At the r²SCAN level, K2LiNaSSe (Pmm2) ((100) plane strained biaxially by -0.5%) shows a length of lattice vector a of 4.565 Å, a lattice constant b of 4.530 Å, a lattice constant c of 7.299 Å, a crystal density of 2.411 g/cm3, a nearest-neighbor distance averaged over all atoms of 2.894 Å and a shortest K nearest-neighbour distance of 3.234 Å.

In experiments on CuGaSe2 (I-42d), a = 5.59, c = 10.974 Å (chalcopyrite) and the density is 5.45 g/cm³ (chalcopyrite). According to HSE, chalcopyrite copper gallium diselenide (I-42d) has a length of lattice vector a of 5.650 Å, a lattice constant c of 11.11 Å, a crystal density of 5.455 g/cm3, a nearest-neighbor distance averaged over all atoms of 2.431 Å, a shortest Se nearest-neighbour distance of 2.429 Å and a maximum distance from Se to its first-shell neighbors of 2.437 Å.

According to r²SCAN, C5Mo2Si3 (R3m) (under uniaxial strain of -0.5% in the [0001] direction) has a length of lattice vector a of 3.103 Å, a lattice constant c of 40.72 Å, a crystal density of 4.932 g/cm3, a nearest-neighbor distance averaged over all atoms of 1.916 Å, a shortest Si nearest-neighbour distance of 1.874 Å and a maximum distance from Si to its first-shell neighbors of 1.943 Å.

Measurements on unstrained ZnS (P63mc) find a = 3.823 Å (298 K, powder X-ray diffraction). Measurements on unstrained ZnS (wurtzite 2H, P63mc) find a density of 4.09 g/cm³ (X-ray density). According to r²SCAN, hexagonal zinc sulfide (under uniaxial strain of -1.2% in the [11-20] direction) has a length of lattice vector a of 3.807 Å, a lattice constant c of 6.256 Å, a crystal density of 4.157 g/cm3, a nearest-neighbor distance averaged over all atoms of 2.328 Å, a shortest S nearest-neighbour distance of 2.328 Å and a maximum distance from S to its first-shell neighbors of 2.333 Å.

In the lab, AuCsSe3 (C2/c) shows a = 6.483, b = 13.789, c = 7.651 Å (single crystal, single-crystal X-ray diffraction, on the paper's own axes). At the GGA-PBEsol level, AuCsSe3 (C2/c) shows a length of lattice vector a of 6.511 Å, a lattice constant b of 13.15 Å, a lattice constant c of 7.548 Å, a crystal density of 6.235 g/cm3, a nearest-neighbor distance averaged over all atoms of 2.639 Å and a β (conventional cell) of 110.9 °.

Measurements on SnS2 (P63mc) find a = 3.65, c = 11.8 Å (berndtite-4H). Measurements on SnS2 (hexagonal, P-3m1) find a density of 4.5 g/cm³. According to rVV10, 4H-SnS2 (P63mc) has a length of lattice vector a of 3.740 Å, a lattice constant c of 11.72 Å, a crystal density of 4.278 g/cm3 and a nearest-neighbor distance averaged over all atoms of 2.623 Å.

Experimentally, Pt2V (Immm) has a = 2.73, b = 3.8, c = 8.323 Å (diffraction, on the paper's own axes). According to r²SCAN, MoPt2-type Pt2V ((010) plane strained biaxially by -0.75%) has a length of lattice vector a of 2.700 Å, a lattice constant b of 3.828 Å, a lattice constant c of 8.307 Å, a crystal density of 17.06 g/cm3, a nearest-neighbor distance averaged over all atoms of 2.685 Å and a shortest V nearest-neighbour distance of 2.698 Å.

According to r²SCAN, SeTe4Zn5 (R3m) has a length of lattice vector a of 4.266 Å, a lattice constant c of 52.13 Å, a crystal density of 5.555 g/cm3 and a nearest-neighbor distance averaged over all atoms of 2.586 Å.

At the r²SCAN level, PbSSeSn (R3m) (under uniaxial strain of +1.6% in the [1-100] direction) shows a length of lattice vector a of 4.285 Å, a lattice constant c of 41.52 Å, a crystal density of 6.653 g/cm3, a nearest-neighbor distance averaged over all atoms of 2.869 Å, a shortest S nearest-neighbour distance of 2.802 Å and a maximum distance from S to its first-shell neighbors of 3.148 Å.

At the r²SCAN level, Zn2PtO4 (Cmmm) shows a length of lattice vector a of 5.995 Å, a lattice constant b of 8.663 Å, a lattice constant c of 3.064 Å, a crystal density of 8.134 g/cm3, a nearest-neighbor distance averaged over all atoms of 2.055 Å and an average distance between Zn and its 6 nearest neighbours of 2.157 Å.

According to GGA-PBEsol, Ga2Sc (Cmcm) has a length of lattice vector a of 4.203 Å, a lattice constant b of 13.77 Å, a lattice constant c of 3.700 Å, a crystal density of 5.721 g/cm3 and a nearest-neighbor distance averaged over all atoms of 2.764 Å.

According to r²SCAN, dolomite-type C2MgO6Sr has a length of lattice vector a of 4.912 Å, a lattice constant c of 16.45 Å, a crystal density of 3.361 g/cm3 and a nearest-neighbor distance averaged over all atoms of 1.491 Å.

According to r²SCAN, Al2Ga2N3P (P3m1) ((0001) plane strained biaxially by -0.8%) has a length of lattice vector a of 3.271 Å, a lattice constant c of 10.90 Å, a crystal density of 4.381 g/cm3, a nearest-neighbor distance averaged over all atoms of 1.960 Å, a shortest Ga nearest-neighbour distance of 1.963 Å and a maximum distance from Ga to its first-shell neighbors of 2.194 Å.

At the r²SCAN level, AlH6LiRb2 (P-3m1) shows a length of lattice vector a of 5.873 Å, a lattice constant c of 4.870 Å, a crystal density of 2.408 g/cm3, a nearest-neighbor distance averaged over all atoms of 2.020 Å and an average distance between Rb and its 18 nearest neighbours of 3.234 Å.

According to r²SCAN, CuPd2Zn (Fm-3m) has a length of lattice vector a of 6.001 Å, a crystal density of 10.51 g/cm3 and a nearest-neighbor distance averaged over all atoms of 2.598 Å.

At the r²SCAN level, AsGa2In2P2Sb (P2) ((100) plane strained biaxially by +2%) shows a length of lattice vector a of 5.760 Å, a lattice constant b of 6.050 Å, a lattice constant c of 6.008 Å, a crystal density of 4.979 g/cm3, a nearest-neighbor distance averaged over all atoms of 2.508 Å and a shortest In nearest-neighbour distance of 2.589 Å.

At the r²SCAN level, InAl3N3P (Pm) shows a length of lattice vector a of 5.582 Å, a lattice constant b of 3.364 Å, a lattice constant c of 5.840 Å, a crystal density of 4.070 g/cm3, a nearest-neighbor distance averaged over all atoms of 1.968 Å and a β (conventional cell) of 90.01 °.

Experiment gives MoO3 (P21/c) a = 7.425 Å (neutron powder diffraction, on the paper's own axes). Experiment gives unstrained MoO3 (Pnma) a density of 4.7 g/cm³ (298 K). According to GGA-PBEsol, beta′-molybdenum trioxide ((001) plane strained biaxially by +2%) has a length of lattice vector a of 7.402 Å, a lattice constant b of 7.801 Å, a lattice constant c of 10.74 Å, a crystal density of 4.252 g/cm3, a nearest-neighbor distance averaged over all atoms of 1.763 Å and a shortest Mo nearest-neighbour distance of 1.741 Å.

At the r²SCAN level, Cu3Hg2Ir (R-3m) shows a length of lattice vector a of 4.873 Å, a lattice constant c of 13.35 Å, a crystal density of 14.23 g/cm3, a nearest-neighbor distance averaged over all atoms of 2.619 Å and an average distance between Hg and its 16 nearest neighbours of 3.007 Å.

According to GGA-PBEsol, AlInN4Sc2 (R-3m) (under uniaxial strain of +1% in the [0001] direction) has a length of lattice vector a of 3.136 Å, a lattice constant c of 30.64 Å, a crystal density of 5.493 g/cm3, a nearest-neighbor distance averaged over all atoms of 2.191 Å, a shortest Al nearest-neighbour distance of 2.137 Å and a maximum distance from Al to its first-shell neighbors of 2.137 Å.

According to r²SCAN, InGa3P3Sb (P3m1) (-0.8% biaxial strain in the (11-20) plane) has a length of lattice vector a of 4.028 Å, a lattice constant c of 13.26 Å, a crystal density of 4.768 g/cm3, a nearest-neighbor distance averaged over all atoms of 2.416 Å, a shortest Ga nearest-neighbour distance of 2.334 Å and a maximum distance from Ga to its first-shell neighbors of 2.639 Å.

According to r²SCAN, InIr2Sc (Fm-3m) has a length of lattice vector a of 6.428 Å, a crystal density of 13.61 g/cm3 and a nearest-neighbor distance averaged over all atoms of 2.783 Å.

At the r²SCAN+rVV10 level, In2CdF4 (I4/mmm) (+1.2% biaxial strain in the (001) plane) shows a length of lattice vector a of 3.885 Å, a lattice constant c of 15.20 Å, a crystal density of 6.053 g/cm3, a nearest-neighbor distance averaged over all atoms of 2.366 Å, a shortest In nearest-neighbour distance of 2.396 Å and a maximum distance from In to its first-shell neighbors of 2.396 Å.

At the HSE level, Cd4S6SeZn3 (R3m) (external pressure of 1 GPa) shows a length of lattice vector a of 4.011 Å, a lattice constant c of 69.77 Å, a crystal density of 4.700 g/cm3, a nearest-neighbor distance averaged over all atoms of 2.434 Å, a shortest Zn nearest-neighbour distance of 2.330 Å and a maximum distance from Zn to its first-shell neighbors of 2.445 Å.

At the r²SCAN level, Mg2Sn2Sr (I4/mmm) (under uniaxial strain of +2.4% in the [110] direction) shows a length of lattice vector a of 4.803 Å, a lattice constant c of 12.33 Å, a crystal density of 4.364 g/cm3, a nearest-neighbor distance averaged over all atoms of 3.044 Å, a shortest Sr nearest-neighbour distance of 3.637 Å and a maximum distance from Sr to its first-shell neighbors of 3.908 Å.

At the r²SCAN level, La2O4SeTeY2 (Amm2) ((001) plane strained biaxially by -2%) shows a length of lattice vector a of 5.509 Å, a lattice constant b of 5.509 Å, a lattice constant c of 12.84 Å, a crystal density of 6.189 g/cm3, a nearest-neighbor distance averaged over all atoms of 2.485 Å and a shortest Y nearest-neighbour distance of 2.228 Å.

Experiment gives Mg3V2O8 (Cmce) a = 6.061, b = 11.44, c = 8.312 Å (powder XRD, on the paper's own axes). Experiment gives unstrained Mg3V2O8 (orthorhombic, Cmce) a density of 3.473 g/cm³ (calculated from X-ray cell). At the r²SCAN level, magnesium orthovanadate (Mg3V2O8) (Cmce) ((001) plane strained biaxially by +1%) shows a length of lattice vector a of 6.091 Å, a lattice constant b of 11.55 Å, a lattice constant c of 8.233 Å, a crystal density of 3.472 g/cm3, a nearest-neighbor distance averaged over all atoms of 1.791 Å and a shortest V nearest-neighbour distance of 1.696 Å.

At the r²SCAN level, GaAl4N2As3 (R3m) (+1.5% biaxial strain in the (0001) plane) shows a length of lattice vector a of 3.703 Å, a lattice constant c of 45.18 Å, a crystal density of 3.997 g/cm3, a nearest-neighbor distance averaged over all atoms of 2.162 Å, a shortest N nearest-neighbour distance of 1.867 Å and a maximum distance from N to its first-shell neighbors of 2.192 Å.

According to r²SCAN, TaPd (P4/nmm) has a length of lattice vector a of 3.291 Å, a lattice constant c of 6.073 Å, a crystal density of 14.51 g/cm3 and a nearest-neighbor distance averaged over all atoms of 2.698 Å.

According to r²SCAN, Mg2Cd4S3Se3 (P3m1) has a length of lattice vector a of 4.208 Å, a lattice constant c of 20.51 Å, a crystal density of 4.390 g/cm3, a nearest-neighbor distance averaged over all atoms of 2.544 Å, a shortest Mg nearest-neighbour distance of 2.453 Å and a maximum distance from Mg to its first-shell neighbors of 2.582 Å.

At the r²SCAN level, Cl7RbSc2 (Cmmm) shows a length of lattice vector a of 8.074 Å, a lattice constant b of 13.12 Å, a lattice constant c of 4.990 Å, a crystal density of 2.660 g/cm3, a nearest-neighbor distance averaged over all atoms of 2.647 Å and a shortest Rb nearest-neighbour distance of 3.466 Å.

At the HSE level, AlCu2InSe4 (I-4) shows a length of lattice vector a of 5.733 Å, a lattice constant c of 11.38 Å, a crystal density of 5.193 g/cm3, a nearest-neighbor distance averaged over all atoms of 2.444 Å, a shortest In nearest-neighbour distance of 2.598 Å and a maximum distance from In to its first-shell neighbors of 2.598 Å.